At the DFT-r2SCAN level, BaCuSeCl [P4/nmm] shows a volume of 24.7 Å³/atom.
According to r2SCANh, Bi₂NiO₆ [P4₂/mnm] has a volume of 12.4 Å³/atom.
According to DFT-r2SCAN, CaPtSi [P2₁3] has a volume of 21.2 Å³/atom.
According to r2SCAN+rVV10, La₅BiS₉ [Cmc2₁] has a volume of 25.5 Å³/atom.
According to r2SCAN+U, lanthanum cobalt oxide [I4/mcm] has a volume of 11.0 Å³/atom. As measured, LaCoO3 (Pm-3m) has a volume of 11.15 Å³/atom (diffraction).
According to r2SCAN+rVV10, In2Bi [P63/mmc] has a volume of 28.3 Å³/atom.
According to r2SCANh, Ag₇Cu₈GaAl₁₆S₃₂ [Cm] has a volume of 19.8 Å³/atom.
According to DFT-HSE06, Bi16Ge3Si9O47(O2) [P1] has a volume of 14.9 Å³/atom.
According to r2SCAN+rVV10, MgBe₁₂C₅N₂ [P3̄m1] has a volume of 6.9 Å³/atom.
At the DFT-r2SCAN level, Cu₂BeSiTe₃Se [P1] shows a volume of 23.6 Å³/atom.
According to DFT-r2SCAN, Li₇Ba₆Cu₃MgGe₄Si₂S₂₄ [P2] has a volume of 22.7 Å³/atom.
At the DFT-r2SCAN level, TiMnAl [P4₁22] shows a volume of 15.3 Å³/atom.